| compound | space group | case | theory | remark | result | measured |
|---|---|---|---|---|---|---|
| trigonal In2Ga4O9 | No. 165 | - | DFT-r2SCAN | - | ε_elec from r2SCAN 4.20 | - |
| tetragonal CuHg2AlSe4 | No. 82 | Ag interstitial | a hydrogen-like model (on r2SCAN's band mass) | a hydrogen-like estimate | defect donor level below the conduction band edge 0.00 eV; deepest defect transition level, from the nearer of the VBM and CBM 0.00 eV | - |
| Hf5N4 | I4/m | no spin | DFT-r2SCAN | - | E_form -1.74 eV atom⁻¹ | - |
| tetragonal In2GeSe | No. 122 | - | HSE06+D3 | - | E_form -0.25 eV atom⁻¹ | - |
| AsN9 | P21/c | (12-1) surface | r2SCAN+rVV10 | - | specific surface energy 0.17 J m-2 | - |
| hexagonal NaBa3O (21-30) | No. 194 | - | DFT-r2SCAN | on (21−30), next to Ba | Ea(NH3* dissociation, r2SCAN) 0.82 eV; DFT-r2SCAN reaction barrier for NH3 dissociation starting from the free molecule and clean surface 0.12 eV; transition-state (TS) energy for NH3 splitting at the r2SCAN level 0.116 eV | - |
| tetragonal Y2GeO2 | No. 139 | - | DFT-r2SCAN | - | theoretical electronic band gap 0.00 eV | - |
| hexagonal ScZr3 | No. 194 | - | r2SCAN+rVV10 | - | D_calc 5.67 g/cm3; energy relative to competing phases 9 meV atom⁻¹; crystal binding energy relative to isolated atoms 5.55 eV atom⁻¹; density of states at the Fermi level 0.70 per eV per atom | - |
| trigonal Hg4CdTe5 | No. 156 | - | r2SCAN+rVV10 | - | D_calc 7.42 g/cm3; energy relative to competing phases 8 meV atom⁻¹; crystal binding energy relative to isolated atoms 1.91 eV atom⁻¹; density of states at the Fermi level 0.00 per eV per atom | - |
| orthorhombic Zn2InPN4 | No. 31 | - | HSE06 with spin-orbit coupling | - | Eg,dir − Eg (HSE06+SOC) 0.02 eV; HSE06 band gap reduction due to spin-orbit coupling 0.00 eV | - |
| monoclinic Mg4HfTi5O16 (010) | No. 8 | - | DFT-r2SCAN | - | specific surface energy 1.37 J m-2 | - |
| trigonal Y2Pd6Sn | No. 164 | - | r2SCAN+rVV10 | - | magnetic moment per atom 0.00 μB per atom | - |
| tetragonal LaTi2Ir2 (112) | No. 139 | - | the study of adsorption in the RPA (on RPBE's orbitals and structures) | - | RPA energy of CO bound to a single surface atom minus that at its lowest-energy other site 0.44 eV | - |
| tetragonal diiron arsenide | No. 129 | - | DFT-r2SCAN | - | atomic volume 14.0 Å³/atom | volume 13.10 Å³/atom (diffraction) |
| monoclinic TiNb6Mo3 | No. 11 | - | DFT-r2SCAN | - | E_form -0.07 eV atom⁻¹ | - |
| orthorhombic CaTi2N3 | No. 71 | - | DFT-r2SCAN | - | E_form -1.71 eV atom⁻¹ | - |
| orthorhombic SrIrO3 | No. 63 | - | DFT-r2SCAN | - | atomic volume 12.3 Å³/atom | - |
| tetragonal HfPd2 (001) | No. 139 | - | DFT-r2SCAN | on (001), O next to Hf, H to Hf and Pd | Ea(H2O* dissociation, r2SCAN) 0.53 eV; DFT-r2SCAN reaction barrier for H2O dissociation starting from the free molecule and clean surface 0.05 eV; adsorption energy ΔE_ads of H2O dissociated into neighboring fragments, calculated with r2SCAN -1.53 eV; transition-state (TS) energy for H2O splitting at the r2SCAN level 0.052 eV | - |
| suredaite (PbSnS3) | - | - | r2SCAN+rVV10 | - | D_calc 5.96 g/cm3; energy relative to competing phases -17 meV atom⁻¹; crystal binding energy relative to isolated atoms 3.76 eV atom⁻¹ | density 5.96 g/cm³ (orthorhombic) |
| rhombohedral ScIn3S6 | No. 146 | - | DFT-HSE06 | - | theoretical electronic band gap 2.36 eV | - |
| cubic Mg3ZnO4 | No. 221 | - | a calculation of effective masses (r2SCAN on HSE06's structure, without spin-orbit coupling) | - | electron density-of-states effective mass 0.30 m_e; valence-band DOS effective mass 6.53 m_e; average hole effective mass 0.92 m_e; smallest vertical gap to the next band up among states near the conduction band edge 3.91 eV; m*e along the lightest axis 0.31 m_e; heaviest principal electron mass 0.31 m_e | - |
| monoclinic La2O(CN2)2 | No. 15 | - | r2SCAN+rVV10 | - | D_calc 5.03 g/cm3; energy relative to competing phases -17 meV atom⁻¹; crystal binding energy relative to isolated atoms 6.61 eV atom⁻¹ | - |
| chalcopyrite zinc silicon arsenide | - | face: (1 0 2) | a search for surface states (r2SCAN) | - | theoretical combined extension of occupied and unoccupied surface states into the gap 0.81 eV; theoretical extent of occupied surface states into the band gap 0.00 eV; theoretical energy depth to which empty surface states extend into the bandgap 0.81 eV | - |
| monoclinic Fe2Ni3 | No. 12 | - | r2SCAN+rVV10 | - | maximum on-site magnetic moment 3.02 Bohr magnetons; magnetization 1.69 T; modulus of the electron spin polarization P(EF) 59 %; lowest energy among non-FM spin configurations, referenced to FM 88 meV per magnetic atom | Fe0.4Ni0.6 (alloy, Fm-3m): saturation moment per atom 1.5 μB (magnetisation) |